BeCd3S2Se2 [#160] (biaxial ε_∥ = +1%, (10-10) plane) was studied in PBEsol (remark: doubtful), where its mean electronic relative permittivity equals 6.819 and its long-wavelength refractive index (mean over directions) equals 2.611.
Hf2CuNi [#38] (at the lattice parameters of Hf2PtNi) was studied in r2SCAN, where its density of states within about 0.2 eV of the Fermi level equals 0.934 states/eV per atom, its mean Fermi velocity equals 2.433 10⁵ m/s, its Drude plasma energy (mean over directions) equals 3.072 eV and its resistivity times mean free path, ρλ (mean over directions) equals 14.44 10⁻¹⁶ Ω m².
Y3Ru2In [#123] was studied in HSE06, where its elastic constant C33 equals 127.8 GPa, its elastic constant C44 equals 47.48 GPa, its Poisson's ratio (Hill average) equals 0.272, its longitudinal speed of sound in a polycrystal equals 4.606 km/s, its transverse speed of sound in a polycrystal equals 2.577 km/s and its elastic Debye temperature equals 305.6 K.
ZnSnSSe [P2/m] was studied in r²SCAN-L, where its formation energy equals -0.4 eV per atom.
IrPt2Al2 [#164] (under 10 GPa pressure) was studied in PET-OMAD-S (machine-learned potential), where its lowest optical phonon at the zone centre (negative if imaginary) equals 133.8 cm⁻¹.
Y2ScInN4 [Cmmm] (-2% uniaxial strain along [010]) was studied in r2SCAN, where its lowest optical phonon at the zone centre (negative if imaginary) equals 92.18 cm⁻¹.
Within r2SCAN, W3Cr5 [#123] (at the lattice parameters of V3Cr5) is found to have a lowest optical phonon at the zone centre (negative if imaginary) of 83.90 cm⁻¹.
Within CHGNet 0.3.0+D3(BJ) (machine-learned potential), zinc telluride [#186] (under 2 GPa pressure) is found to have a volume of 27 Å³ per atom. Measurements on ZnTe (F-43m) at ambient pressure find a volume of 28.22 Å³/atom (diffraction).
Within r²SCAN+D4, RbLiCdO2 [#156] (remark: doubtful: it includes the strain energy of another functional's geometry) is found to have a formation energy of -1.5 eV per atom.
CaNiF6 [#148] (uniaxial [1-100] strain of +4.5%, laterally clamped) was studied in PBEsol, where its energy relative to the unstrained cell equals 3.022 meV/atom and its uniaxial stress, positive in tension equals 1.593 GPa.
Within MS-PBEl, Cu3Ni [#25] is found to have a volume of 11 Å³ per atom.
Be2Cd2Se3S [#8] (at the lattice parameters of Be2Zn2Se3S) was studied in PBEsol, where its calculated smallest direct gap equals 1.914 eV.
WVGeSi3 [#8] was studied in PET-OMAD-S (machine-learned potential), where its lowest optical phonon at the zone centre (negative if imaginary) equals 166.5 cm⁻¹.
Ru2GeO [R3m] was studied in LDA, where its density of states within about 0.2 eV of the Fermi level equals 0.749 states/eV per atom and its mean Fermi velocity equals 2.914 10⁵ m/s.
zinc orthosilicate [#122] was studied in r2SCAN, where its lowest optical phonon at the zone centre (negative if imaginary) equals 103.6 cm⁻¹, its mean lattice thermal conductivity at 300 K equals 10.41 W/(m K), its lattice thermal conductivity across the c axis at 300 K equals 10.08 W/(m K), its lattice thermal conductivity along the c axis at 300 K equals 11.06 W/(m K) and its mean lattice thermal conductivity at 300 K with a single isotope of each element equals 10.67 W/(m K).
AgAlS2 [P42/m] was studied in PBEsol+D3(BJ) (remark: doubtful: it relaxed to a cell whose proportions differ from the given one's by over 8%), where its formation energy equals -0.7 eV per atom.